1. Nb2NiZn [P4/mmm, No. 123]: DFT-r2SCAN volume 14.9 Å³/atom
2. La2MgNi4Sn3 [P-4m2, No. 115]: DFT-r2SCAN density 7.36 g/cm³
3. BaGd2Si3O10 [P21/m, No. 11]: DFT-r2SCAN elastic constant (C44) 23.1 GPa, elastic constant (C55) 50.4 GPa, elastic constant (C66) 41.3 GPa, elastic constant (C15) -6.2 GPa, elastic constant (C25) 12.9 GPa, elastic constant (C35) -23.0 GPa
4. Mg3Bi2 [R-3c]: r2SCAN+rVV10 bulk over shear modulus 1.92, longitudinal sound speed 3.26 km/s, transverse sound speed 1.81 km/s, mean sound speed 2.01 km/s, Debye temperature 196 K, minimum lattice thermal conductivity 0.41 W/(m K) [measured: Mg3Bi2 (P-3m1): longitudinal speed of sound 3.12 km/s (polycrystal, resonant ultrasound spectroscopy), transverse speed of sound 1.52 km/s, Debye temperature 175 K (single crystal, calorimetric, T^3 term of low-temperature heat capacity)]
5. Ca3Ga2N4 [C2/c]: GW (G0W0 from r2SCAN) calculated least direct gap 3.42 eV, quasiparticle weight at valence top 0.77, quasiparticle weight at conduction bottom 0.81, calculated band gap with spin-orbit coupling 3.42 eV, calculated least direct gap with spin-orbit coupling 3.42 eV
6. VAu8 [I4/mmm, No. 139]: DFT-r2SCAN plasma frequency 3.75 eV, rms Fermi velocity 4.36 ×10⁵ m/s, resistivity times mean free path 17.6 ×10⁻¹⁶ Ω m², lowest plasma frequency 3.53 eV, highest plasma frequency 4.15 eV, resistivity times mean free path along best axis 14.1 ×10⁻¹⁶ Ω m²
7. RhZn2 [Pnma, No. 62]: DFT-r2SCAN unscreened plasma energy of free electrons 4.58 eV, least unscreened plasma energy over polarisations 3.40 eV, lowest plasmon 15.66 eV, plasmonic quality −ε1/ε2 at 633 nm 0.18, sunlight absorbed by an opaque piece 43 %, daylight through a 10 nm film 26 %
8. BaAgZnGe2 [I-4m2]: DFT-r2SCAN formation energy -0.40 eV/atom